Crystal; Space group; System; Functional; Result; measured
potassium lithium tungsten oxide KLiWO₄; I4̄; -; HSE06; calculated direct band gap 6.438 eV; -
cesium silver hafnium sulfide Cs₂Ag₂HfS₄; C222; -; HLE17; calculated direct band gap 3.408 eV; -
Al₄CdSb₄Te; R3m; -; r²SCANh; calculated direct band gap 1.994 eV; -
ordered InTe₀.₅Se₀.₅; P3m1; -; sX-LDA; "calculated direct band gap 0.470 eV; directionally averaged hole effective mass (harmonic mean) 0.130 m_e"; -
ordered Mg₀.₂₅Cd₀.₂₅Zn₀.₅S; R3m; (0001)-plane biaxial strain: -1.5%; HSE06; calculated direct band gap 2.775 eV; -
SiO2; P6322; -; HSE06; calculated direct band gap 7.349 eV; SiO2 (P42/mnm): optical gap = 8.75 eV (single crystal, 290 K, optical absorption threshold)
ordered Hf₀.₅Zr₀.₅S₁.₇₅Se₀.₂₅; P3m1; under uniaxial strain of +2% in the [0001] direction; HSE06+D3; "calculated direct band gap 1.845 eV; directionally averaged hole effective mass (harmonic mean) 0.324 m_e; elastic strain energy 0.409 meV/atom; σ (uniaxial, tension positive) 0.390 GPa"; -
In2AlGaSe6; P1; +1.5% uniaxial strain along [001]; HSE06; calculated direct band gap 1.998 eV; -
HgCd₅STe₅; Pmm2; -; HSE06; "calculated direct band gap 1.096 eV; directionally averaged hole effective mass (harmonic mean) 0.222 m_e"; -
SrPdBr6; R-3; -; DD-r²SCANH; calculated direct band gap 2.155 eV; -
Sb₄Se₂S₃; C2/c; -; HSE06+D3(BJ); "calculated direct band gap 1.036 eV; 50th-percentile optical transition energy 3.938 eV"; -
LaAgTiO4; P4/nmm; at 9 GPa; HSE06; calculated direct band gap 4.108 eV; -
cadmium sulfide CdS; P3m1; using the HgS cell parameters; HSE06; "calculated direct band gap 2.082 eV; directionally averaged hole effective mass (harmonic mean) 0.402 m_e"; "unstrained CdS (P63mc): hole mass = 0.8 m_e (density-of-states); unstrained CdS (wurtzite, P63mc): band gap = 2.45 eV (direct)"
C₁₀H₅Cl₂NO₂; P1̄; -; PBE0; calculated direct band gap 4.626 eV; -
PbSrBiSbO6; F-43m; on the lattice of BaSrBiSbO6; HSE06; calculated direct band gap 2.558 eV; -
ordered In₀.₇₅Ga₀.₂₅As; Amm2; -; HSE06; calculated direct band gap 0.610 eV; In0.75Ga0.25As (alloy, F-43m): band gap = 0.57 eV (12 K, band-to-band photoluminescence peak)